InGa5AsSb5 (space group #156) was studied in HSE06 hybrid DFT (remark: doubtful: it includes the strain energy of another functional's geometry), where its formation energy equals -0.27 eV atom⁻¹. In3GaS4 (space group Cm) (+1% biaxial strain in the (100) plane) was studied in PET-OMat-S+D3(BJ) (machine-learned potential), where its E_strained − E_unstrained equals 1.504 meV per atom and its direction-averaged in-plane stress σip (positive for tension) equals 0.956 GPa. Within r2SCAN meta-GGA, Ta2Co2Ag (space group #127) is found to have a ρ of 13.39 g cm⁻³, an average nearest-neighbor distance of 2.567 Å, a unit-cell edge length a of 7.081 Å, a c lattice constant of 2.907 Å and a Ta-site bond length averaged over the 6 nearest neighbours of 2.543 Å. Ru3Mo2C2N3 (space group R3m) (at 16 GPa) was studied in DFT (PBEsol) (remark: doubtful: the average over energy may be far from the value at the Fermi level itself, and can even change the other way), where its DOS near EF (about ±0.2 eV) equals 0.473 states/eV per atom. Sr2Mg2SiGe (space group #11) was studied in PET-OMAD-S (machine-learned potential), where its cell volume per atom equals 25.3 Å³/atom. YTaN2O (space group #99) was studied in HSE06 hybrid DFT, where its calculated Eg^dir equals 2.645 eV. In experiments on YTaN2O (alloy, Pnma), the band gap is 2.1 eV (diffuse reflectance). HfCoC2 (space group #129) was studied in revTPSS (remark: doubtful: it includes the strain energy of another functional's geometry), where its formation energy equals -0.44 eV atom⁻¹. Within r2SCAN meta-GGA, Ga4PAsSb2 (space group #8) (shear strain of +2.25% between the [001] and [010] directions) is found to have a calculated VBM–CBM gap of 0.00 eV. Within DFT (PBEsol), Mn2Pt5Co (space group #156) ((0001)-plane biaxial strain: +3%) (remark: doubtful) is found to have an E_strained − E_unstrained of 24.08 meV per atom. Within r2SCAN meta-GGA, HfTaGe (space group #139) is found to have a formation energy of -0.63 eV atom⁻¹. Within HSE06 hybrid DFT, Ag4CuAl3 (space group #10) is found to have a DOS near EF (about ±0.2 eV) of 0.217 states/eV per atom and a modulus of elasticity (Hill average) of 93.81 GPa. Within r2SCAN meta-GGA, HfNbMnFe (space group #216) is found to have an incompressibility of 207 GPa.